DFT results

Ge4 Se2 Sn1 Te3 in R-3m by DFT-r2SCAN -> mean atomic volume 25.8 Å³ per atom
NbMnSe5 in P21/m by r2SCAN+rVV10 (remark: not the ground state) -> mean atomic volume 22.0 Å³ per atom
B4 V1 in Immm by optB88-vdW -> mean atomic volume 7.9 Å³ per atom
cubic ScPb2TaO6, at 12 GPa by PET-MAD-S 1.6 (machine-learned potential) -> mean atomic volume 12.6 Å³ per atom
Ta7Cr6 in R-3m by MACE-MPA-0 (machine-learned potential) -> mean atomic volume 15.2 Å³ per atom
Lu2 Na1 Nb1 O6 in R3, R3 order with 100% unlike pairs by DFT-PBEsol -> mean atomic volume 13.1 Å³ per atom
hexagonal MnNiSi, at 6 GPa by DFT-PBEsol -> mean atomic volume 10.8 Å³ per atom
Fe1 Ir3 in Pm-3m, +1.5% uniaxial strain along [110] by PET-OMat-S (machine-learned potential) -> mean atomic volume 14.0 Å³ per atom
Cu1 Ir3 Si4 Zr2 in P-4m2 by DFT-r2SCAN -> mean atomic volume 15.5 Å³ per atom
Al5 As1 Ga1 P5 in P3m1, -3.6% biaxial strain in the (0001) plane by DFT-r2SCAN -> mean atomic volume 19.7 Å³ per atom
C20H18F2N2O4 in P-1 by PET-OMat-S+D3(BJ) (machine-learned potential) -> mean atomic volume 8.9 Å³ per atom
Ge1 Hf1 O4 in I-4m2 by SevenNet-l3i5+D3(BJ) (machine-learned potential) -> mean atomic volume 12.5 Å³ per atom; vs lab value: Ge1 Hf1 O4 (I41/a): volume 10.34 Å³/atom (diffraction)
C18H10F2N2O4 in P-1, at 3 GPa by r2SCAN+rVV10 -> mean atomic volume 8.7 Å³ per atom; vs lab value: C18H10F2N2O4 (P-1) at ambient pressure: volume 10.92 Å³/atom (293 K, diffraction)
Al2 C1 In1 in P6_3/mmc by OFR2 -> mean atomic volume 14.7 Å³ per atom
CaCuO2 in Cmmm, +1.5% biaxial strain in the (010) plane by DFT-PBEsol -> mean atomic volume 11.8 Å³ per atom
Bi1 O4 Y1 in I4_1/amd by DFT-r2SCAN -> mean atomic volume 15.6 Å³ per atom